Simulation summary

With r²SCAN, we obtain for rhombohedral MgInAlO4 (R3m) (P = 3 GPa) a calculated direct band gap of 3.638 eV.
With GW (G₀W₀@PBE), we obtain for In2PAs (P3m1) (-1.5% uniaxial strain along [0001], other dimensions held) a calculated direct band gap of 0.721 eV.
Calculations on NaCl-type gallium(III) nitride with PBE yield a calculated direct band gap of 2.412 eV. In experiments on GaN (P63mc), the band gap is 3.44 eV (direct).
With PBE0@PBE, we obtain for tetragonal Ba2HfZrO6 (P4/mmm) a calculated direct band gap of 6.093 eV.
With HSE06, we obtain for tetragonal Sr2HgH6 (I4/mmm) (in the unit cell of Ba2HgH6) a calculated direct band gap of 2.168 eV.
With LDA, we obtain for rhombohedral GaAlAsSb (R3m) a calculated direct band gap of 0.421 eV.
Calculations on hexagonal LiBr (lithium bromide) (P63/mmc) with PBE+D2 yield a calculated direct band gap of 5.183 eV. In experiments on LiBr (NaCl structure, Fm-3m), the band gap is 7.6 eV.
Calculations on tetragonal HfO2 (hafnium dioxide) (P42/nmc) (-2% isotropic strain within the (001) plane) with PBEsol yield a calculated direct band gap of 4.656 eV. Experiment gives unstrained HfO2 (monoclinic, P21/c) a smallest direct gap of 5.61 eV (powder, 300 K, diffuse reflectance).